Simulation summary

[DFT-PBEsol] NiAs-type CrSb (space group P63/mmc), at 15 GPa (remark: without LO-TO splitting): top zone-centre optical mode = 310 cm-1
[DFT-PBE] CuPt-ordered Ga₀.₅Al₀.₅As, -0.75% uniaxial deformation along [0001] (remark: without LO-TO splitting): top zone-centre optical mode = 354 cm-1
[optB88-vdW] CuBr (space group P4/nmm), same cell size and shape as CuI (remark: without LO-TO splitting): top zone-centre optical mode = 147 cm-1 [observed: unstrained CuBr (F-43m): highest zone-centre phonon = 138 cm⁻¹ (single crystal, 80 K, Raman)]
[SevenNet-l3i5 (machine-learned potential)] La₂YAlO₆ (space group P3m1) (remark: without LO-TO splitting): top zone-centre optical mode = 748 cm-1
[DFT-PBE] TiN (remark: without LO-TO splitting): top zone-centre optical mode = 507 cm-1
[PET-OMat-S (machine-learned potential)] Sc2GaN3 (space group I4/mmm), -3.6% uniaxial strain along [001], other dimensions held (remark: without LO-TO splitting): top zone-centre optical mode = 733 cm-1
[SevenNet-0+D3(BJ) (machine-learned potential)] LaAlO₃ (space group P3m1) (remark: without LO-TO splitting): top zone-centre optical mode = 725 cm-1
[PET-MAD-S 1.6 (machine-learned potential)] ZnCu2 (space group I4/mmm), +2% biaxial strain in the (001) plane, other dimensions held (remark: without LO-TO splitting): top zone-centre optical mode = 185 cm-1
[DFT-PBEsol] ordered Mg₀.₅Zn₀.₅Se (space group P3m1) (remark: without LO-TO splitting): top zone-centre optical mode = 292 cm-1
[PET-OMAD-S (machine-learned potential)] GaBP₂ (space group P4̄m2), same cell size and shape as AlBP₂ (remark: without LO-TO splitting): top zone-centre optical mode = 654 cm-1
[DFT (LDA)] Mn2SeTe (space group P-6m2) (remark: without LO-TO splitting): top zone-centre optical mode = 186 cm-1
[PET-OMat-S (machine-learned potential)] GeSe, 2D slab (remark: doubtful: it relaxed to a cell whose proportions differ from the given one's by over 8%; without LO-TO splitting): top zone-centre optical mode = 244 cm-1
[MACE-MPA-0 (machine-learned potential)] Ti₃Mo₃Al₂C₄ (space group P3m1) (remark: without LO-TO splitting): top zone-centre optical mode = 662 cm-1
[PET-OMAD-S (machine-learned potential)] ordered InAs₀.₅P₀.₅ (space group P4̄m2) (remark: without LO-TO splitting): top zone-centre optical mode = 297 cm-1
[PET-OMAD-S (machine-learned potential)] CSi₂N₄ (space group P2₁/m) (remark: without LO-TO splitting): top zone-centre optical mode = 1196 cm-1
[SevenNet-0 (machine-learned potential)] Hf2Co12P7 (space group P-6) (remark: without LO-TO splitting): top zone-centre optical mode = 402 cm-1
[PBE+D3(BJ)] rock-salt LiH, uniaxial strain ∥ [110]: +3%, transverse dimensions constant (remark: without LO-TO splitting): top zone-centre optical mode = 708 cm-1 [observed: unstrained LiH (Fm-3m): highest zone-centre phonon = 590.4 cm⁻¹ (zone-centre TO phonon)]
[MACE-MPA-0 (machine-learned potential)] Fe₃CoPtNi (space group P4mm) (remark: without LO-TO splitting): top zone-centre optical mode = 231 cm-1
[DFT-PBEsol] rock-salt LaAs (space group Fm-3m) (remark: without LO-TO splitting): top zone-centre optical mode = 130 cm-1
[SevenNet-l3i5 (machine-learned potential)] Ge₂OF₅ (space group C2/m) (remark: without LO-TO splitting): top zone-centre optical mode = 733 cm-1
[CHGNet 0.3.0 (machine-learned potential)] TaMn₂ (space group P6₃/mmc), (0001) biaxial strain, ε_∥ = +1.6%, ε_⊥ = 0 (remark: without LO-TO splitting): top zone-centre optical mode = 192 cm-1
[PET-OMAD-S (machine-learned potential)] SrZn₄S₅ (space group R3̄m) (remark: without LO-TO splitting): top zone-centre optical mode = 307 cm-1
[SevenNet-0 (machine-learned potential)] ferroelectric LiNbO₃ (space group R3c), uniaxial strain ∥ [112̄0]: +2.4%, transverse dimensions constant (remark: without LO-TO splitting): top zone-centre optical mode = 834 cm-1 [observed: unstrained LiNbO3 (R-3): highest zone-centre phonon = 738 cm⁻¹ (powder, Raman scattering)]
[AM05] ScTa (space group P4/mmm) (remark: without LO-TO splitting): top zone-centre optical mode = 140 cm-1
[PET-OMat-S (machine-learned potential)] CoAl₅ (space group R3̄c) (remark: without LO-TO splitting): top zone-centre optical mode = 404 cm-1
[PET-OMAD-S (machine-learned potential)] Al2NP (space group P3m1) (remark: without LO-TO splitting): top zone-centre optical mode = 655 cm-1
[PET-OMat-S+D3(BJ) (machine-learned potential)] VCoSi (space group F4̄3m), +3% uniaxial deformation along [001] (remark: without LO-TO splitting): top zone-centre optical mode = 377 cm-1
[MACE-MPA-0 (machine-learned potential)] RuFeCoSi (space group F-43m) (remark: without LO-TO splitting): top zone-centre optical mode = 297 cm-1
[DFT-PBE] pyrite-type RuSe₂ (remark: without LO-TO splitting): top zone-centre optical mode = 262 cm-1
[PET-OMAD-S+D3(BJ) (machine-learned potential)] CaMgCl₄ (space group C2/m), uniaxial strain ∥ [010]: +2%, transverse dimensions constant (remark: without LO-TO splitting): top zone-centre optical mode = 321 cm-1
[DFT-PBEsol] YAlO3 (space group P3m1) (remark: without LO-TO splitting): top zone-centre optical mode = 734 cm-1
[PET-MAD-S 1.6 (machine-learned potential)] hexagonal BaTiO₃, +2% uniaxial deformation along [11̄00] (remark: without LO-TO splitting): top zone-centre optical mode = 768 cm-1 [observed: unstrained BaTiO3 (P4mm): highest zone-centre phonon = 515 cm⁻¹ (single crystal, Raman)]